DFT results

Compound	Space group	Case	Method	Volume [Å³/atom]	measured
rhombohedral ordered Mg0.5Zn0.5O	No. 166	uniaxial strain ε = -1.5% along [11-20]	rigid-ion Morse (force field)	9.2	-
beta-tridymite O2Si	No. 194	uniaxial strain ε = -2% along [1-100]	non-SCC DFTB (tight binding)	16.1	unstrained O2Si (P63/mmc): volume 15.23 Å³/atom (diffraction)
cubic ordered SnSe0.25S0.75	No. 221	-	DFT (LDA)	23.8	-
Ge5Si	Imm2	-3% uniaxial strain along [100]	PET-MAD-S 1.6 (machine-learned potential)	22.0	-
rhombohedral ordered In0.75Ga0.25Sb0.25As0.75	No. 160	biaxially strained by +0.5% in the (0001) plane	MACE-MPA-0 (machine-learned potential)	29.9	-
rhombohedral BaO2Sn	No. 160	-	DFT-PBE	21.7	-
gamma-NOTa	-	-	MACE-MPA-0 (machine-learned potential)	13.9	volume 13.51 Å³/atom (diffraction)
hexagonal Ag3Co	No. 187	biaxially strained by +1% in the (0001) plane	EAM (force field)	15.9	-
monoclinic C3Ge3Si5Sn	No. 8	-	DFT-PBEsol	15.8	-
hexagonal AgAuIn2Pd2	No. 187	-	PET-OMat-S (machine-learned potential)	18.3	-
olivine LiMnO4P	-	-	MACE-MPA-0 (machine-learned potential)	11.3	volume 10.81 Å³/atom (diffraction)
face-centered cubic Pd	-	-	DFT-PBEsol	14.6	volume 14.71 Å³/atom (diffraction)
Al3BSb2As2	Pmm2	-	DFT-PBEsol	23.3	-
tetragonal Hf2KLaO6	No. 123	under an applied pressure of 1.5 GPa	r2SCAN+D3(BJ)-ATM	13.7	-
monoclinic La3O10Re2	No. 12	biaxially strained by -1.5% in the (001) plane	SevenNet-l3i5 (machine-learned potential)	13.6	unstrained La3O10Re2 (C2/m): volume 13.31 Å³/atom (diffraction)
orthorhombic InNbO4	No. 65	-	DFT-PBE	12.7	InNbO4 (P2/c): volume 11.96 Å³/atom (diffraction)
rhombohedral SSb2Te2	No. 160	under an applied pressure of 6 GPa	PBEsol+D3(BJ)	24.7	-
rhombohedral Ge2N4Sn	No. 160	biaxially strained by +0.8% in the (0001) plane	DFT-PBE	11.6	-
trigonal AsBi5Se3Te3	No. 156	biaxially strained by +1% in the (0001) plane	SevenNet-0+D3(BJ) (machine-learned potential)	30.3	-
tetragonal BiOS2Sc	No. 129	-	MACE-MPA-0+D3(BJ) (machine-learned potential)	19.4	-
rhombohedral C3Fe17Sc2	No. 166	uniaxial strain ε = +1.2% along [0001]	SevenNet-l3i5 (machine-learned potential)	11.7	-
In2AlN3	P-3m1	-	DFT-PBEsol	11.1	-
monoclinic ordered Si0.5Ge2.5P4	No. 6	-	DFT-PBEsol	22.3	-
tetragonal O5SiW	No. 107	under an applied pressure of 5 GPa	DFT-PBEsol	14.4	-
C14 Mn2Ti	-	uniaxial strain ε = -1.5% along [1-100]	PET-OMAD-S (machine-learned potential)	12.1	unstrained Mn2Ti (P63/mmc): volume 13.27 Å³/atom (diffraction)
tetragonal AsIn3P2	No. 119	-	MACE-MPA-0+D3(BJ) (machine-learned potential)	26.8	-
In2GaAlO6	R3	-	RPBE	11.5	-
rhombohedral Al2LaO6Sc	No. 155	-	DFT-PBE	10.5	-
orthorhombic O6Pb2SbSc	No. 44	biaxially strained by -1.6% in the (100) plane	PET-MAD-S 1.6 (machine-learned potential)	13.3	-
B2 AuZn	-	-	CHGNet 0.3.0 (machine-learned potential)	16.3	volume 16.23 Å³/atom (diffraction)
monoclinic ordered Si0.5Ge0.5	No. 8	-	DFT-PBEsol	21.4	-
Si2SbAsTe5	P3m1	-	optB88-vdW	29.6	-